DFT results

crystal	space group	case	functional	remark	result	experiment
SrGa2	P6/mmm, #191	uniaxial ε_[1-100] = -4.5%, ε⊥ = 0	DFT (PBEsol)	-	density of states within about 0.2 eV of the Fermi level 0.420 states/eV per atom; mean Fermi velocity 5.833 10⁵ m/s; uniaxial stress, positive in tension -6.300 GPa	-
ScIn3N4	P3m1	-1.6% biaxial strain in the (0001) plane	DFT (PBEsol)	-	lattice constant a 3.472 Å; lattice constant c 11.35 Å; density 6.241 g/cm³; mean distance to the nearest neighbour 2.115 Å; shortest distance from N to its first shell of neighbours 2.080 Å; longest distance from N to its first shell of neighbours 2.161 Å	-
GeSb2S4	R3m, #160	-	HSE06 hybrid DFT	doubtful: the step to a band edge, which was taken from another method's bands, may not hold here	computed band gap 0.26 eV	-
La7Fe2Zn	P4/mbm	-	DFT (PBE)	-	formation energy 0.00 eV/atom	-
InPS4	I-4, #82	-2% biaxial strain parallel to (001)	PBE0@PBE	-	computed band gap 4.09 eV	unstrained InPS4 (I-4): band gap 3.44 eV
Sn2Ge2SSe3	Pm	at 1 GPa	r2SCAN meta-GGA	-	computed smallest direct gap 0.966 eV	-
NbRh3	Pm-3m	-	SCAN	-	density of states within about 0.2 eV of the Fermi level 0.502 states/eV per atom; mean Fermi velocity 5.542 10⁵ m/s	-
In4TeSe2S	P3m1	-	PBE+D3(BJ)	-	volume 30.1 Å³/atom	-
MnMoCS	P-6m2, #187	-	PW91	-	computed band gap 0.00 eV	-
rutile-type RuO2	-	uniaxially strained by -1% along [001]	DFT (PBEsol)	-	computed band gap 0.00 eV	unstrained RuO2 (P42/mnm): band gap 0 eV (a metal, no gap)
Sr2HfZrO6	Amm2, #38	-	DFT (PBEsol)	-	mean electron effective mass 0.66 m_e	-
Ru2NiCu	R3m	-	PET-OMat-S (machine-learned potential)	without LO-TO splitting	highest zone-center phonon frequency 260 cm-1	-
wurtzite MgSe	P63mc, #186	sheared by +1.8% between the [0001] and [11-20] axes	DFT (PBEsol)	-	lowest optical phonon at the zone centre (negative if imaginary) 53.76 cm⁻¹; mean electronic relative permittivity 4.726; long-wavelength refractive index (mean over directions) 2.174	unstrained MgSe (phase not stated): refractive index 2.44 (at 589 nm); unstrained MgSe (rock-salt, Fm-3m): electronic permittivity 5.95
TiSb	F-43m	-	SCAN	-	computed band gap 0.00 eV	-
In2GaSb2Bi	Imm2, #44	-	HSE06 hybrid DFT	doubtful: the step to a band edge, which was taken from another method's bands, may not hold here	computed band gap 0.00 eV	-
NiSi	Cmmm, #65	-	MS2	doubtful: it includes the strain energy of another functional's geometry	formation energy -0.20 eV/atom	NiSi (Pnma): formation enthalpy -86.3 kJ/mol
Fe2CuNi	P3m1	-	MACE-MPA-0 (machine-learned potential)	-	bulk modulus 141 GPa	-
Mg2GaAl3O8	C2/m	-2.4% biaxial strain in the (100) plane, other dimensions held	MACE-MPA-0 (machine-learned potential)	-	energy relative to the unstrained cell 16.37 meV/atom; mean in-plane stress, positive in tension -11.72 GPa	-
PbHfO3	Pbam, #55	uniaxial ε_[010] = +1%, ε⊥ = 0	HSE06@PBE	-	computed band gap 3.75 eV	unstrained PbHfO3 (perovskite, Pbam): band gap 3.4 eV (optical measurement)
YSbTe4	P-6m2, #187	-	r2SCAN meta-GGA	-	computed band gap 0.00 eV	-
NbMoN2	P63/mmc, #194	-	DFT (PBEsol)	doubtful: it includes the strain energy of another functional's geometry	formation energy -0.99 eV/atom	-
MgSn2O5	Cmcm, #63	-	r2SCAN meta-GGA	-	density 5.450 g/cm³; mean distance to the nearest neighbour 2.014 Å; lattice constant a 3.945 Å; lattice constant b 10.33 Å; lattice constant c 10.21 Å; mean distance from the Sn site to its 6 nearest neighbours 2.081 Å	-
TiGeSi2O8	P3m1, #156	-	HSEsol	-	computed smallest direct gap 6.323 eV	-
SrCu2Sb2	P4/nmm, #129	-0.5% biaxial strain parallel to (001)	DFT (PBEsol)	-	volume 21.7 Å³/atom	-